DFT results

Compound  Space group  Theory  V/N [Å³/atom]  experimental value
CuFeS2  I-42d, tetragonal  r²SCANh  18.2  volume 18.22 Å³/atom (diffraction)